First-principles data

MACE-MPA-0 (machine-learned potential) run on MgCdAl4O8 (#216) finished: isotropic aggregate V_P = 7.991 km/s, polycrystalline shear wave velocity = 4.161 km/s, Debye temperature derived from elastic moduli = 637.3 K
HSE03 run on W2MoReS8 (#187) finished: net magnetic moment μ = 0.08 μ_B/atom
PW91 run on Mn2CoNiSb2 (R3m) finished: net magnetic moment μ = 1.17 μ_B/atom
DFT-PBEsol run on AlAgCu2 (#164) (remark: doubtful) finished: average DOS within approximately ±0.2 eV of the Fermi level = 0.279 states/eV per atom, isotropically averaged Drude plasma energy = 7.233 eV, unscreened plasma energy in the basal plane = 7.362 eV, c-axis unscreened plasma energy = 6.966 eV
PBE+D3(BJ) run on TiPtS4 (#10) finished: formation energy per atom = -0.86 eV/atom
DFT-PBE run on In4AlN3As2 (#160) (remark: doubtful) finished: average DOS within approximately ±0.2 eV of the Fermi level = 0.175 states/eV per atom
DFT-r2SCAN run on Ca2AuN (Fm-3m), at 5 GPa finished: a-axis length = 6.578 angstrom, mass per unit volume = 6.793 g/cm3, avg. NN distance r_NN = 2.849 angstrom, minimum distance from Ca to its nearest neighbors = 2.849 angstrom, largest Ca–ligand distance in the first coordination shell = 2.849 angstrom, ΔV/V_0 = -6.006 %
r2SCAN+rVV10 run on rhombohedral Bi2Se3 (R-3m) (remark: without LO-TO splitting) finished: ω_max(Γ) = 183 cm^-1 [measured: highest zone-centre phonon = 172 cm⁻¹ (rhombohedral alpha, single crystal, Raman spectroscopy)]